Computed values

Q: What does HSE06 give for B1 Cl2 O3 Rb1 Zn2 (space group R32)?
A: The theoretical Eg^dir is 5.97 eV.

Q: What does r2SCAN+rVV10 give for Cs₂NaCmCl₆ (space group Fm-3m) (remark: the magnetic order is undecided)?
A: The maximum on-site magnetic moment is 6.65 Bohr magnetons, the saturation magnetization is 0.26 T and the magnetic energy difference ΔE = E_other − EFM (lowest-energy other order) is 0.0 meV per magnetic atom.

Q: What does r2SCAN+rVV10 give for Mo3 Se1 Te3 (space group R-3)?
A: The mean atomic volume is 24.8 A^3/atom.

Task: estimate the r2SCANh result for Ca1 Li1 P7 (space group Pna2₁).
Answer: theoretical Eg^dir 2.48 eV, mass per unit volume 1.95 g cm⁻³ and energy above the convex hull of competing phases 39 meV atom⁻¹

Task: estimate the HSE06 result for Cr1 Rb1 Se2 (space group R3m).
Answer: theoretical electronic band gap 1.63 eV

Q: What does r2SCAN give for Br2 Eu2 H4 Zn1 (space group C2)?
A: The formation enthalpy is -1.00 eV/atom.

Task: estimate the r2SCAN+rVV10 result for Au2 Sn1 Te4 Zn1 (space group I-4) (treated as non-magnetic).
Answer: mass per unit volume 7.30 g cm⁻³, cohesive energy of the solid 3.01 eV/atom and density of states at the Fermi level 0.021 per eV per atom

Task: estimate the r2SCAN result for B1 O4 Pb1 Rb1 (space group Pnma).
Answer: net magnetization 0.00 μ_B/atom

Q: What does r2SCAN+rVV10 give for Gd2Mn2I (space group P-6m2)?
A: The maximum on-site magnetic moment is 7.20 Bohr magnetons, the saturation magnetization is 1.39 T and the magnitude of the spin polarisation P at the Fermi energy is 5 %.

Task: estimate the r2SCAN result for Al1 O6 Os2 (space group P2₁/m) (remark: the magnetic order is undecided).
Answer: maximum on-site magnetic moment 0.18 Bohr magnetons, saturation magnetization 0.10 T, magnitude of the spin polarisation P at the Fermi energy 33 % and magnetic energy difference ΔE = E_other − EFM (lowest-energy other order) 1 meV per magnetic atom

Task: estimate the r2SCAN+rVV10 result for Eu1 H2 S2 (space group P2₁/m).
Answer: net magnetization 1.40 μ_B/atom

Q: What does G₀W₀@r2SCAN give for Ag1 Cs2 S4 Ta1 (space group C2) (start: r²SCAN)?
A: The smallest vertical quasi-particle gap at the G₀W₀ level with an r²SCAN reference is 4.27 eV and the minimum direct gap minus fundamental gap from G0W0 on top of r2SCAN is 0.16 eV.

Q: What does r2SCAN+rVV10 give for Li3La3P4 (space group R-3m)?
A: The mean atomic volume is 21.7 A^3/atom.

Q: What does r2SCAN give for C5 Mo1 V4 (space group I4/m)?
A: The mass per unit volume is 6.48 g cm⁻³, the energy above the convex hull of competing phases is 117 meV atom⁻¹, the cohesive energy of the solid is 6.64 eV/atom and the density of states at the Fermi level is 0.55 per eV per atom.

Task: estimate the r2SCAN with independent particles and HSE06's gap, where absorption reaches 1 per μm result for BeCO3 (space group P3121) (gap: HSE06, wavelength: 589, thickness: 500) (remark: by direct transitions alone, 0.22 eV above the indirect gap).
Answer: photon energy at which the absorption coefficient reaches 1 μm⁻¹ 8.27 eV

Q: What does PBE give for CsBa2Nb3O10 (space group P4/mmm)?
A: The mass per unit volume is 5.49 g cm⁻³, the energy above the convex hull of competing phases is -5 meV atom⁻¹ and the cohesive energy of the solid is 6.34 eV/atom.

Q: What does r2SCAN give for PbCuSeF (space group P4/nmm)?
A: The mean atomic volume is 18.4 A^3/atom.

Q: What does HSE06 give for Cl3 Hg1 K3 (space group Pm-3m)?
A: The theoretical Eg^dir is 3.83 eV.

Q: What does PBE give for scrutinyite-type tin dioxide?
A: The bulk modulus B is 168 GPa.
Experiment gives SnO2 (Pbcn) a bulk modulus of 208 GPa (powder, X-ray diffraction in a diamond anvil cell).

Q: What does r2SCAN linear response, Monte Carlo give for LaWO3 (space group R-3c)?
A: The T_N (linear response) is 814 K.

Q: What does r2SCAN give for C4 N4 Nd1 Tl1 (space group P4/nbm)?
A: The formation enthalpy is 0.04 eV/atom.

Q: What does HSEsol give for ordered In₀.₅Al₀.₅Sb (space group I-42d)?
A: The net magnetization is 0.00 μ_B/atom.

Q: What does HSE06 give for Li2 Na1 Nb1 O4 (space group Pmn2₁)?
A: The theoretical Eg^dir is 6.70 eV, the mass per unit volume is 3.19 g cm⁻³ and the energy above the convex hull of competing phases is 12 meV atom⁻¹.

Q: What does PBEsol give for ZnAl₂Se₄ (zinc aluminum selenide) (space group Amm2) (compare: structure)?
A: The GGA-PBEsol atomic volume is 23.58 A^3/atom and the energy of formation ΔEf (GGA-PBEsol) is -0.754 eV/atom.
Experiment gives ZnAl2Se4 (I-4) a volume of 23.58 Å³/atom (diffraction).

Task: estimate the HSE06 result for K1 S2 Y1 (space group R3m).
Answer: formation enthalpy -2.06 eV/atom

Q: What does r2SCAN give for Be3 Sc2 Ti1 (space group P6₃/mmc)?
A: The theoretical electronic band gap is 0.00 eV.

Task: estimate the HSE06 result for O8 Pb6 Si1 (space group F-43m).
Answer: theoretical electronic band gap 3.12 eV

Task: estimate the PBE result for Au1 Rb4 Sn3 Tl1 (space group Cc).
Answer: net magnetization 0.00 μ_B/atom

Q: What does r2SCAN give for Au1 Ba3 (space group P6₃/mcm) (species: InSb)?
A: The first-step gravimetric InSb capacity is 9.2 %.

Q: What does r2SCAN+D3 give for SiH₃F₃·H₂O (space group P2₁)?
A: The mass per unit volume is 1.55 g cm⁻³.

Q: What does r2SCAN give for NiAs-type molybdenum mononitride (space group P6₃/mmc)?
A: The formation enthalpy is -0.22 eV/atom.
In experiments on MoN (phase not stated), the formation enthalpy is -70 kJ/mol.

Task: estimate the r2SCAN+rVV10 result for As1 Ba1 Na1 (space group P6₃mc).
Answer: mass per unit volume 4.38 g cm⁻³, energy above the convex hull of competing phases 50 meV atom⁻¹ and cohesive energy of the solid 3.17 eV/atom